DFT results

formula	space group	case	method	remark	theoretical E_gap [eV]	measured
cubic Ti3Ag	Pm-3n, cubic	-	DFT-HSE06	-	0.00	-
tetragonal Nb2Ru4TiAl	P4/mmm, tetragonal	1 + 1 superlattice	DFT-HSE06	-	0.00	-
orthorhombic BaMg2Co	Cmcm, orthorhombic	-	DFT-PBEsol	-	0.00	-
Co4Fe	R-3m	-	DFT-PBEsol	-	0.00	-
tetragonal Na2SrCaSb2	P-4m2, tetragonal	1 + 1 superlattice	DFT-r2SCAN	-	1.94	-
monoclinic Fe3CuBi4Te4	Pm, monoclinic	-	DFT-HSE06	not the ground state	0.00	-
Ta5Nb5Mn2	Pmma	2 + 2 superlattice	MS-PBEl	-	0.00	-
tetragonal Cs2PtH2	I4/mmm, tetragonal	-	DFT-r2SCAN	-	1.78	-
triclinic Ir2Sn2SeS	P-1, triclinic	4 + 4 superlattice	DFT-HSE06	-	1.08	-
cobalt(II) selenide	-	sheet, two layers, parallel, Se over a hollow	DFT-r2SCAN	-	0.00	-
trigonal AgCu3Au3In	P3m1, trigonal	2 + 2 superlattice	TM	-	0.00	-
Ga4TeSeS2	P3m1	3 + 3 superlattice	DFT (LDA)	doubtful: the gap is so narrow that the bands may be crossed or inverted	0.13	-
orthorhombic zirconium titanate	Pmn21, orthorhombic	2 + 2 superlattice	DFT-r2SCAN	-	3.01	ZrTiO4 (alloy, Pbcn): band gap = 3.65 eV (diffuse reflectance at room temperature)
orthorhombic UCo2Ni2Sn	Imm2, orthorhombic	1 + 1 superlattice	DFT-HSE06	-	0.00	-
orthorhombic Ni2ZnHgGa2	Pmmm, orthorhombic	1 + 1 superlattice	WC	-	0.00	-
orthorhombic YZrCo2Al	Imm2, orthorhombic	-	DFT-r2SCAN	-	0.00	-
trigonal Rb2InGaAs2H2	P3m1, trigonal	3 + 3 superlattice	MS0	-	0.43	-
tetragonal IrAl5	P4/mmm, tetragonal	-	DFT (LDA)	-	0.00	-
monoclinic ScInTeSe	Pc, monoclinic	2 + 2 superlattice	SG4	-	0.00	-
trigonal NbMoCN	P-3m1, trigonal	2 + 2 superlattice	vdW-DF	-	0.00	-
cubic perovskite potassium tantalate	-	-	RS-DDH	-	3.72	band gap = 3.5 eV (perovskite, approximate)
CrSCl	-	sheet	HISS	-	3.88	-
tetragonal YLuLa6O2	P4/mmm, tetragonal	1 + 1 superlattice	DFT-HSE06	-	0.00	-
trigonal Hf2NiCu3Ga2	P3m1, trigonal	-	optB86b-vdW	-	0.00	-
Ti4GaCuZn6	P2/c	2 + 2 superlattice	DFT-HSE06	-	0.00	-
hexagonal LuHBr2	P63/mmc, hexagonal	-	HSEsol	-	4.52	-
RhSi	Pnma	-	DFT-HSE06	-	0.00	-
monoclinic AgAuIn2	P21/c, monoclinic	2 + 2 superlattice	HSE12s+SOC	-	0.00	-
SnGeO4	Cmmm	-	DFT-PBEsol	-	0.93	-
LaYMgGa	P4mm	-	DFT-HSE06	-	0.00	-
Cu2InAlS2Se2	P1	-	DFT-HSE06	-	1.76	-
BSe	-	sheet, two layers, parallel, Se over Se	r²SCAN+D3(BJ)	-	2.78	-